brannerite-type ZnV2O6, -1.2% uniaxial strain along [010] by r²SCAN -> mean atomic volume 11 Å³/atom [observed: unstrained ZnV2O6 (C2): volume 11.07 Å³/atom (diffraction)]
CuCo2O2S2 (Imma, orthorhombic) by SevenNet-0 (machine-learned potential) (remark: doubtful: it relaxed to a cell whose proportions differ from the given one's by over 8%) -> GH 34.07 GPa, VRH-averaged elastic modulus E 94.05 GPa, νH 0.380, polycrystalline longitudinal sound velocity 5.479 km s⁻¹, transverse wave speed cT in a polycrystalline solid 2.407 km s⁻¹, elastic-constant Debye temperature TD 361.6 K
LiBGeO4 (I-4) by r²SCAN -> electron effective mass m* 0.58 m_e
NiAs-type AlAs by r²SCAN -> density of states N(E) averaged over approximately EF ± 0.2 eV 0.156 states/eV per atom, mean magnitude of the group velocity on the Fermi surface 7.050 10⁵ m/s, GH 38.53 GPa, VRH-averaged elastic modulus E 101.6 GPa, E − E(Pa-3) 139.4 meV/atom, νH 0.319 [observed: AlAs (F-43m): shear modulus 42.4 GPa, Young's modulus 116 GPa; AlAs (zincblende, F-43m): Poisson's ratio 0.3]
Zr5S8Se2 (P-3m1) by GGA-PBEsol (remark: doubtful: it includes the strain energy of another functional's geometry) -> formation energy per atom -1.6 eV/atom
MnZrO3 (R-3, rhombohedral), +1.6% uniaxial strain along [1-100] by GGA-PBEsol -> mean atomic volume 12 Å³/atom
ordered AlP0.625As0.375 (Pm, monoclinic) by GGA-PBEsol -> hole effective mass mh* harmonically averaged over directions 0.347 m_e
In3Cu5O4 (C2/m, monoclinic) by MACE-MPA-0 (machine-learned potential) -> GH 6.16 GPa, VRH-averaged elastic modulus E 17.85 GPa
In6TeSSe4 (Cm), -1.2% biaxial strain in the (001) plane by PBE+D3(BJ) -> calculated min. direct gap 0.918 eV
PbHfO3 (Pm-3m, cubic), on the lattice of PbTiO3 by PBE+U -> GH 117.2 GPa, VRH-averaged elastic modulus E 309.8 GPa, elastic constant C11 563.7 GPa, elastic constant C12 151.5 GPa, elastic constant C44 78.85 GPa
CsGeI3 (P4/mbm) by GGA-PBEsol -> calculated electronic band gap 0.3 eV [observed: CsGeI3 (R3m): band gap 1.74 eV (300 K, band-edge photoluminescence peak)]
Ba3SiS (Pm-3m, cubic) by GGA-PBE (remark: doubtful) -> GH 15.52 GPa, VRH-averaged elastic modulus E 39.12 GPa, elastic constant C11 71.53 GPa, elastic constant C12 5.02 GPa, elastic constant C44 8.80 GPa, νH 0.260
ordered Sn0.5Ge0.5 (P63mc, hexagonal), +1.6% uniaxial strain along [11-20], other dimensions held by GGA-PBE -> average nearest-neighbor distance 2.697 Å, smallest first-neighbour distance of germanium 2.697 Å, first-shell Ge bond distance (max.) 2.709 Å
SrSc2ZrO6 (R32) by PBE0 -> calculated electronic band gap 5.4 eV
Pb2TiNbO6 (P4/mmm, tetragonal) by LAK (remark: doubtful) -> maximum local spin moment 0.412 Bohr magnetons
AlB2As3 (R32, rhombohedral) by GGA-PBE -> mean atomic volume 21 Å³/atom
chalcopyrite CuInSe2 (I-42d), at 3 GPa by GGA-PBEsol -> mean atomic volume 23 Å³/atom [observed: CuInSe2 (I-42d) at ambient pressure: volume 24.26 Å³/atom (diffraction)]
LaPb3 (Pm-3m, cubic) by GGA-PBEsol (remark: doubtful) -> mean magnitude of the group velocity on the Fermi surface 5.219 10⁵ m/s
GaInB2As4 (P4/mmm, tetragonal) by GGA-PBEsol (remark: doubtful) -> density of states N(E) averaged over approximately EF ± 0.2 eV 0.486 states/eV per atom
GaAlSb2 (Cm) by r2SCAN+D3(BJ) -> hole effective mass mh* harmonically averaged over directions 0.164 m_e
SmRe2Fe10 (Immm, orthorhombic) by GGA-PBE -> formation energy per atom 0.0 eV/atom
ZrSSe (P-3m1, trigonal) by PBE+D3(BJ) -> GH 24.88 GPa, VRH-averaged elastic modulus E 62.25 GPa, elastic constant C11 126.1 GPa, elastic constant C12 51.56 GPa, elastic constant C13 7.54 GPa, elastic constant C33 49.15 GPa
VW3CN3 (Cm, monoclinic) by PET-OMAD-S (machine-learned potential) -> GH 117.4 GPa, VRH-averaged elastic modulus E 310.6 GPa
PbSrHfZrO6 (F-43m) by GGA-PBE -> mean atomic volume 14 Å³/atom